Simulation summary

| Compound | Symmetry | Case | Method | Remark | Calculated band gap [eV] | experiment |
|---|---|---|---|---|---|---|
| BaAuAl2Ge | I4mm | - | r²SCAN+D3(BJ) | - | 0.00 | - |
| chalcopyrite MgSiN$_2$ | - | uniaxial strain ε = +1.5% along [110] | PBEsol0 | - | 5.41 | unstrained MgSiN2 (wurtzite-type superstructure, orthorhombic, Pna21): band gap 5.6 eV (powder, X-ray absorption and emission spectroscopy) |
| Ga$_4$PN$_2$Sb | R3m | - | HSE06 | doubtful: the cells may differ in a second way, such as a distortion that only some of them made, so their differences needn't come from the stated change | 0.00 | - |
| La$_2$CoSi | R3m | - | AM05 | - | 0.00 | - |
| orthorhombic Hf2 Ir1 O8 V1 | Cmm2, orthorhombic | in the Hf2NbIrO8 lattice | HSE06 | - | 1.22 | - |
| NaBiSSe | R3m | - | WC | - | 1.21 | - |
| Al5PAs2Sb2 | Imm2 | - | HSE06 | - | 1.60 | - |
| HfSeH$_2$ | R3m | biaxial ε$_∥$ = -2.25%, (0001) plane | DD-r²SCANH | - | 0.98 | - |
| ordered Sn$_{0.375}$Ge$_{0.375}$Si$_{0.25}$ | R3m | - | SOGGA11 | - | 0.00 | - |
| PdCu$_4$ | I4/m | uniaxial strain ε = +2.25% along [001] | PBEsol | - | 0.00 | - |
| La2NiTe | R-3m | on the lattice of La2PtTe | HSE06 | - | 0.00 | - |
| BaZnOS | P6$_3$mc | - | HSE06 | - | 3.60 | BaZnOS (orthorhombic): band gap 3.9 eV |
| Rh$_3$P$_3$I$_5$F | P31m | - | r²SCAN+D3(BJ) | - | 0.24 | - |
| MgZn$_2$S$_3$ | P3m1 | - | HSE06@PBE | - | 3.53 | - |
| In$_4$NPSbAs | I-4 | - | HSE06 | - | 0.26 | - |
| InNbO$_4$ | C2/m | - | HSE03 | - | 5.12 | - |